Calculated properties

[HSE06] cubic boron nitride, silicon replacing nitrogen (SiN), sublattice concentration 1/27: calculated widest gap near the Fermi level = 2.780 eV, calculated gap between filled and empty levels = 0.000 eV, largest spin moment on one atom = 0.197 μB [expt.: undoped BN (zincblende, F-43m): band gap = 6.4 eV (300 K, indirect)]
[GGA-PBEsol] HfZrGe2O8 (#119), neutral vacancy on the germanium sublattice (VGe) (site 2 of 2), simulation box of 36 atoms: calculated widest gap near the Fermi level = 2.985 eV, calculated gap between filled and empty levels = 0.000 eV
[HSEsol] Cs2AgBiCl6 double perovskite (Fm-3m), Ti substituting for Bi, 1 in 4 (remark: doubtful: the step to a band edge, which was taken from another method's bands, may not hold here): calculated widest gap near the Fermi level = 2.704 eV, calculated gap between filled and empty levels = 2.704 eV [expt.: undoped Cs2AgBiCl6 (elpasolite (double perovskite), Fm-3m): band gap = 2.77 eV (powder, indirect)]
[mBJ] barium titanate (BaTiO3) (#6): calculated widest gap near the Fermi level = 2.865 eV, calculated gap between filled and empty levels = 2.865 eV [expt.: BaTiO3 (perovskite, P4mm): band gap = 3.3 eV (approximate)]
[r²SCAN] antiperovskite Na3OCl: calculated widest gap near the Fermi level = 2.724 eV, calculated gap between filled and empty levels = 2.724 eV
[GGA-PBE] KFeSe2 (#5): calculated widest gap near the Fermi level = 0.534 eV, calculated gap between filled and empty levels = 0.534 eV
[GGA-PBEsol] InGa3O6 (#146), germanium replacing gallium (GeGa) (site 1 of 3), sublattice concentration 1/12: calculated widest gap near the Fermi level = 1.832 eV, calculated gap between filled and empty levels = 0.000 eV [expt.: (In0.25Ga0.75)2O3 (alloy): band gap = 4.55 eV (film)]
[mBJ] InGa2Al3N6 (#156), neutral indium-on-gallium antisite (InGa) (site 2 of 2), simulation box of 36 atoms: calculated widest gap near the Fermi level = 1.914 eV, calculated gap between filled and empty levels = 1.914 eV
[PBE+D3(BJ)] W3S4Se2 (#156), bromine replacing sulfur (BrS) (site 2 of 4), sublattice concentration 1/16: calculated widest gap near the Fermi level = 0.515 eV, calculated gap between filled and empty levels = 0.000 eV
[PBE0@PBE] RbNaH2 (P4/mmm): calculated widest gap near the Fermi level = 3.676 eV, calculated gap between filled and empty levels = 3.676 eV
[GGA-PBE] stishovite (silica) (#136): calculated widest gap near the Fermi level = 5.413 eV, calculated gap between filled and empty levels = 5.413 eV [expt.: optical gap = 8.75 eV (single crystal, 290 K, optical absorption threshold)]
[BLYP] InGaS3 (#161): calculated widest gap near the Fermi level = 0.353 eV, calculated gap between filled and empty levels = 0.353 eV [expt.: InGaS3 (P61): band gap = 2.73 eV (imaging spectroscopic ellipsometry)]
[HSE06@PBE] GeSiO4 (#14), neutral oxygen interstitial (O_i), simulation box of 36 atoms: calculated widest gap near the Fermi level = 5.000 eV, calculated gap between filled and empty levels = 5.000 eV
[PBE0@PBE] Be5O4S (R3m): calculated widest gap near the Fermi level = 2.503 eV, calculated gap between filled and empty levels = 2.503 eV
[LDA] magnesium oxide (MgO) (#136): calculated widest gap near the Fermi level = 3.527 eV, calculated gap between filled and empty levels = 3.527 eV [expt.: MgO (Fm-3m): band gap = 7.7 eV (approximate)]
[GGA-PBEsol] In3GaP4 (#38), selenium replacing phosphorus (SeP) (next to 2 Ga and 2 In), 12.5% Se doping: calculated widest gap near the Fermi level = 0.236 eV, calculated gap between filled and empty levels = 0.000 eV [expt.: In0.75Ga0.25P (P63mc): band gap = 1.6 eV (nanostructure, 10 K, photoluminescence assigned to band-to-band emission)]